Calculated properties

compound & symmetry & theory & result & expt. \\
\hline
BaCaFe4O8 & P-31m & PBEsol+DMFT at 600 K, paramagnetic & maximum instantaneous local moment along a single axis (DMFT) 4.67 Bohr magnetons; largest long-lived local moment along one axis in paramagnetic DMFT 4.6 Bohr magnetons; paramagnetic DFT+DMFT gap 3.7 eV & - \\
4H-SrMnO3 & P63/mmc & PBEsol+DMFT at 600 K, paramagnetic & maximum instantaneous local moment along a single axis (DMFT) 3.12 Bohr magnetons; largest long-lived local moment along one axis in paramagnetic DMFT 2.9 Bohr magnetons; paramagnetic DFT+DMFT gap 2.2 eV & SrMnO3 (4H hexagonal perovskite, P63/mmc): band gap = 2.5 eV (film, UV-Vis transmission) \\
AlNiLi$_2$O$_4$ & P2/m, no. 10 & PBEsol+DMFT at 600 K, paramagnetic & maximum instantaneous local moment along a single axis (DMFT) 1.87 Bohr magnetons; largest long-lived local moment along one axis in paramagnetic DMFT 1.8 Bohr magnetons; paramagnetic DFT+DMFT gap 1.3 eV & - \\
o-YMO & - & PBEsol+DMFT at 600 K, paramagnetic & maximum instantaneous local moment along a single axis (DMFT) 3.97 Bohr magnetons; largest long-lived local moment along one axis in paramagnetic DMFT 3.9 Bohr magnetons; paramagnetic DFT+DMFT gap 1.3 eV & YMnO3 (hexagonal, P63cm): optical gap = 1.28 eV (single crystal, 298 K, absorption edge) \\
NiMo2O6 & Pnnm & PBEsol+DMFT at 600 K, paramagnetic & maximum instantaneous local moment along a single axis (DMFT) 1.87 Bohr magnetons; largest long-lived local moment along one axis in paramagnetic DMFT 1.8 Bohr magnetons & - \\
double perovskite Sr2NiTeO6 & C2/m & PBEsol+DMFT at 600 K, paramagnetic & maximum instantaneous local moment along a single axis (DMFT) 1.90 Bohr magnetons; largest long-lived local moment along one axis in paramagnetic DMFT 1.9 Bohr magnetons; paramagnetic DFT+DMFT gap 3.1 eV & band gap = 3.97 eV (powder, diffuse reflectance) \\
MnAsO$_4$·H$_2$O & C2/c, no. 15 & PBEsol+DMFT at 600 K, paramagnetic & maximum instantaneous local moment along a single axis (DMFT) 4.00 Bohr magnetons; largest long-lived local moment along one axis in paramagnetic DMFT 3.9 Bohr magnetons; paramagnetic DFT+DMFT gap 2.1 eV & - \\
MnRe$_2$O$_8$ (manganese(II) perrhenate) & C2/m, no. 12 & PBEsol+DMFT at 600 K, paramagnetic & maximum instantaneous local moment along a single axis (DMFT) 4.80 Bohr magnetons; largest long-lived local moment along one axis in paramagnetic DMFT 4.8 Bohr magnetons; paramagnetic DFT+DMFT gap 2.9 eV & - \\
Co$_2$Na$_3$SbO$_6$ & C2/m, no. 12 & PBEsol+DMFT at 600 K, paramagnetic & maximum instantaneous local moment along a single axis (DMFT) 2.91 Bohr magnetons; largest long-lived local moment along one axis in paramagnetic DMFT 2.9 Bohr magnetons; paramagnetic DFT+DMFT gap 2.5 eV & - \\
CaFe$_2$O$_4$ (calcium ferrite) & Cmcm, no. 63 & PBEsol+DMFT at 600 K, paramagnetic & maximum instantaneous local moment along a single axis (DMFT) 4.74 Bohr magnetons; largest long-lived local moment along one axis in paramagnetic DMFT 4.7 Bohr magnetons; paramagnetic DFT+DMFT gap 3.6 eV & CaFe2O4 (Pnma): band gap = 1.9 eV (p-type) \\
MnSe$_2$O$_5$ & C2/c, no. 15 & PBEsol+DMFT at 600 K, paramagnetic & maximum instantaneous local moment along a single axis (DMFT) 4.87 Bohr magnetons; largest long-lived local moment along one axis in paramagnetic DMFT 4.9 Bohr magnetons; paramagnetic DFT+DMFT gap 3.3 eV & - \\
BiCoO$_5$As & P$\bar{1}$, no. 2 & PBEsol+DMFT at 600 K, paramagnetic & maximum instantaneous local moment along a single axis (DMFT) 2.90 Bohr magnetons; largest long-lived local moment along one axis in paramagnetic DMFT 2.9 Bohr magnetons; paramagnetic DFT+DMFT gap 3.2 eV & - \\